Computed values

Crystal & Space group & Functional & Remark & Magnetic moment per atom [μB per atom] & experiment \\
\hline
tetragonal ZrOs$_{2}$Si$_{2}$ & I4/mmm, No. 139 & r2SCAN & - & 0.00 & - \\
NaBF4 & Pmn21 & LDA & - & 0.00 & - \\
rhombohedral gallium sesquisulfide (Ga$_{2}$S$_{3}$) & R3m, No. 160 & r2SCAN & - & 0.00 & - \\
Li2NdSi2 & P4/mmm, No. 123 & PBE & 4f moments left out & 0.00 & - \\
K2Ag4Cr3O12 & P1 & r2SCAN & - & 0.00 & - \\
cubic CrFeCoSi & F$\bar{4}$3m, No. 216 & PBE & - & 0.75 & CrFeCoSi (alloy, Fm-3m): saturation moment per atom 0.705 μB (saturation magnetization) \\
cubic Cs$_{2}$TlPI$_{6}$ & Fm$\bar{3}$m, No. 225 & r2SCAN & - & 0.00 & - \\
Hg4O2BrF & P-1 & r2SCAN+D4 & - & 0.00 & - \\
NaYSe2 & R-3m & HSE06 & - & 0.00 & - \\
tetragonal MnAs$_{2}$O$_{4}$ & I$\bar{4}$, No. 82 & r2SCAN+U & - & 0.00 & - \\
BaFe2Ti2O8 & C2/m & r2SCAN+U & - & 0.00 & - \\
cubic TcMnGa$_{2}$ & Fm$\bar{3}$m, No. 225 & r2SCAN & - & 0.00 & - \\
cubic Mn$_{2}$GaN$_{4}$ & Fd$\bar{3}$m, No. 227 & r2SCAN & - & 0.71 & - \\
tetragonal MgVO$_{2}$ & I4$_{1}$/amd, No. 141 & r2SCAN+U & - & 0.00 & - \\
orthorhombic CsNiO$_{2}$ & Pna2$_{1}$, No. 33 & r2SCAN+U & - & 0.00 & - \\
RbScOF2 & I4/mmm & PBE & - & 0.00 & - \\
monoclinic bismuth tetroxide (BiO$_{2}$) & C2/c, No. 15 & HSE06+D3 & - & 0.00 & - \\
K2TcOCl4 & P4/mmm & r2SCAN+rVV10 & - & 0.00 & - \\
cubic KRhPb$_{3}$ & Pm$\bar{3}$m, No. 221 & PBE & - & 0.00 & - \\
monoclinic Li$_{3}$Ga$_{3}$Te$_{2}$O$_{12}$ & P2, No. 3 & r2SCAN & - & 0.00 & - \\
Sr3CrOsO7 & I4mm & r2SCAN & - & 0.00 & - \\
monoclinic Pb(VO)$_{2}$(PO$_{4}$)$_{2}$ & P2$_{1}$/c, No. 14 & r2SCAN+U & the magnetic order is undecided & 0.13 & - \\
orthorhombic potassium orthophosphate (K$_{3}$PO$_{4}$) & Cmc2$_{1}$, No. 36 & PBE & - & 0.00 & - \\
tetragonal MgPdPtCu & I4/mmm, No. 139 & r2SCAN & - & 0.00 & - \\